First-principles data

- Ti5MoC6 (C2/m), (010) surface, 13.7 Å film: DFT (r2SCAN) density of states N(E) averaged over approximately EF ± 0.2 eV 0.325 states/eV per atom
- Ta6GaSb (Pm-3, #200), neutral Sb on the Ta site, periodic cell with 32 atoms: hybrid DFT (HSE06) density of states N(E) averaged over approximately EF ± 0.4 eV 0.551 states/eV per atom
- Y4RuCu3 (110) (P4/mmm, #123), 12.0 Å thick layer: DFT (r2SCAN) WF 3.38 eV
- ScIrRh6 (Fm-3m, #225), neutral Sc vacancy defect, periodic cell with 32 atoms: DFT (PBEsol) density of states N(E) averaged over approximately EF ± 0.4 eV 0.987 states/eV per atom
- LiSn3BiTe5 (R3m, #160): PET-OMAD-S (machine-learned potential) wavenumber of the lowest-lying optical phonon at the Brillouin zone centre (negative if imaginary) 30.98 cm-1
- SrRh2Sn2 (100) (P4/nmm, #129), 9.0 Å thick layer: DFT (LDA) WF 4.06 eV
- Pt3SnSeS7 (Cm, #8), neutral Pt vacancy defect (site 1 of 3), periodic cell with 24 atoms: rVV10 (remark: doubtful: it relaxed to a cell whose proportions differ from the given one's by over 8%) calculated widest band gap in the vicinity of the Fermi level 0.474 eV, calculated highest occupied to lowest unoccupied eigenvalue gap 0.474 eV
- Sc6As2P3S (P-1), Y substituting for Sc (next to 1 As, 3 P and 2 S), 1 in 18: PET-OMat-S (machine-learned potential) energy of substitution -0.24 eV
- KH2N (010) (P2_12_12, #18), 10.5 Å thick layer: HSE12s calculated bandgap 3.08 eV
- Bi2Se2Te, S substituting for Se (6-fold site) in a sheet, 1 in 14: DFT (r2SCAN) cell length a 4.232 angstrom, thickness d from the bottommost to the topmost atom 7.120 angstrom, mean distance between the dopant and its 6 nearest neighbours 3.049 angstrom, ΔA_atom/A_atom -0.311 %
- orthorhombic lanthanum indate: hybrid DFT (HSE06) volume 14.0 A^3/atom; vs experiment: volume 13.97 Å³/atom (295 K, diffraction)
- BSe (boron monoselenide) (P-3m1, #164), ultrathin sheet, 3-layer: EV93 hole effective mass mh* harmonically averaged over directions 4.773 m0
- Ti4CrCN4 (C2/m, #12), neutral Ti vacancy defect (next to 1 C and 5 N), 30-site supercell, all Δμ = 0 relative to the elemental phases: hybrid DFT (HSE06) (remark: not the ground state; doubtful: it includes the strain energy of another functional's geometry) E_f 3.95 eV
- NaSrVF6 (P312, #149), neutral Sr interstitial, 27-site supercell, all Δμ = 0 relative to the elemental phases: DFT (PBEsol) E_f -1.30 eV
- SrGa2Si2 (11-20) (P-3m1, #164), 6.3 Å thick layer: MS-PBEl (remark: doubtful: it includes the strain energy of another functional's geometry) E_surf 0.63 J m⁻²
- CsAu3Se2 (C2/m): DFT (PBEsol) volume 29.6 A^3/atom; vs experiment: CsAu3Se2 (P-3m1): volume 29.64 Å³/atom (diffraction)
- Al5As2Sb3 (Cm, #8), Sn dopant on a Sb site (site 2 of 2), 1 in every 9 substituted: WC (remark: doubtful) calculated widest band gap in the vicinity of the Fermi level 0.417 eV
- W3GaAl3Ge2 (C2): DFT (PBEsol) wavenumber of the lowest-lying optical phonon at the Brillouin zone centre (negative if imaginary) 65.84 cm-1
- Mg5YPt (Cmcm, #63), Ca dopant on a Mg site (10-fold site), 1 in every 30 substituted: DFT (LDA) (remark: doubtful: it includes the strain energy of another functional's geometry) energy of substitution 0.03 eV
- CuGa2PSeS (C2221): TM volume 20.0 A^3/atom
- CsAg3F6 (P1, #1), Cd dopant on an Ag site (site 1 of 3), 1 in every 9 substituted: SOGGA (remark: doubtful) total magnetic moment per cell 0.000 Bohr magnetons, maximum atom-resolved spin moment 0.000 Bohr magnetons
- FePd4Ni7 (P2/m, #10): PET-OMat-S (machine-learned potential) B0 151 GPa
- CsKCd2P2 (11-20) (P-3m1, #164), 6.6 Å thick layer: hybrid DFT (HSE06) calculated minimum vertical band gap 1.284 eV
- CaFe2Si2 (I4/mmm, #139): DFT (PBEsol) volume 14.8 A^3/atom